compound	space group	system	lab value	theory	remark	result
BaSrPdGa	R3m	-	-	HSE06	-	lowest zone-centre optic mode frequency (negative when imaginary) 50.22 1/cm
Pd2Zr3Hf	P4mm	-	-	LDA (VWN)	-	theoretical E_gap 0.00 eV
Cu2BaGeS4	P3_121	biaxial ε∥ = -0.8%, (0001) plane	-	r²SCAN	without LO-TO splitting	top zone-centre optical mode 393 1/cm
BiSrBaBr	R-3m	-	-	GGA-PBEsol	-	formation energy from the elements -1.48 eV per atom
Ti2YN3	I4/mmm	-	-	HSE06	-	single-crystal elastic constant C33 409.9 GPa; single-crystal elastic constant C44 162.3 GPa; Poisson's ratio from the Hill-averaged bulk and shear moduli 0.211; vL (polycrystal) 8.831 km/s; vt (polycrystal) 5.345 km/s; θD from the mean sound velocity 788.5 K
LiGaSi2O6	C222	-	-	GGA-PBEsol	-	CBM effective mass 0.53 m_e
Cd2RbBO3BrCl	R3	-	-	Hartree-Fock	-	cell volume per atom 28.4 Å³ per atom
1T-PdSe2	-	pressure: 4 GPa	-	vdW-DF-C09	-	density of states within about 0.2 eV of the Fermi energy 0.425 states/eV per atom; average Fermi velocity 5.991 10⁵ m/s
rutile-type TaO2	-	-	density 10 g/cm³ (tetragonal, 298 K), a = 4.709, c = 3.065 Å (tetragonal)	r²SCAN	-	ρ_calc 10.06 g/cm^3; average distance from each atom to its closest neighbor 2.002 Å; cell length a 4.959 Å; unit cell dimension c 2.858 Å; average of the 6 shortest interatomic distances from the Ta site 2.051 Å
V2AsC	P63/mmc	-	-	r2SCAN+rVV10	-	density of states within about 0.2 eV of the Fermi energy 0.537 states/eV per atom
Ga2Se2Te	I4_1md	-4.5% (110) biaxial strain, out-of-plane dimension fixed	-	PET-MAD-S 1.6 (machine-learned potential)	-	lowest zone-centre optic mode frequency (negative when imaginary) 49.04 1/cm
LiAg3TiSe4	P-43m	-	-	SevenNet-l3i5+D3(BJ) (machine-learned potential)	-	lowest zone-centre optic mode frequency (negative when imaginary) -28.97 1/cm
Pd2Ta	Immm	-	volume 15.36 Å³/atom (diffraction)	PET-OMat-S (machine-learned potential)	-	cell volume per atom 15.9 Å³ per atom
Pt2HfSe5Te	P3m1	biaxial ε∥ = -2.4%, (0001) plane	-	rVV10	-	theoretical E_gap 0.00 eV
Cd2Hg2Se3Te	Pm	biaxial ε∥ = +1.5%, (100) plane	-	GGA-PBEsol	-	cell volume per atom 30.4 Å³ per atom
Al5As2Sb3	I-4m2	-	-	r2SCANh	-	theoretical smallest direct gap 1.576 eV